formula & symmetry & system & method & remark & result & experimental value \\
\hline
GeSnO4 & P21/c & +1.6% biaxial strain in the (001) plane, other dimensions held & PBE & - & mean distance to the nearest neighbour 1.946 Å; shortest distance from Sn to its first shell of neighbours 2.066 Å; longest distance from Sn to its first shell of neighbours 2.111 Å & - \\
O2PbSn & - & two-dimensional structure, ε = +1.5% along the shortest lattice translation, zero transverse strain & r2SCAN & doubtful & ionization energy 6.00 eV & - \\
AuMg6Sb & Amm2, orthorhombic & - & r2SCAN & doubtful & density of states within about 0.2 eV of the Fermi level 0.288 states/eV per atom & - \\
Br3Cr & - & two-dimensional structure, both in-plane lattice constants changed by +1% & HSE06 & - & magnetic moment 0.75 μB per atom & - \\
vacancy-ordered double perovskite Cl6Cs2Te & Fm-3m, cubic & ε_[110] = -0.8%, uniaxial & HSE06 & - & computed band gap 3.57 eV & unstrained Cl6Cs2Te (Fm-3m): optical gap 3.15 eV (powder, 300 K, UV-vis absorption) \\
GeSb2Te4 & - & sheet & PBEsol & doubtful & ionization energy 4.54 eV & - \\
Cd4MgO8Zn3 & Pm, monoclinic & ε_[001] = +2.4%, uniaxial & r2SCAN & - & volume 14.1 Å³ per atom & - \\
Ca2TiMnO6 & P4/mmm & - & PBEsol & not the ground state & computed band gap 0.00 eV & - \\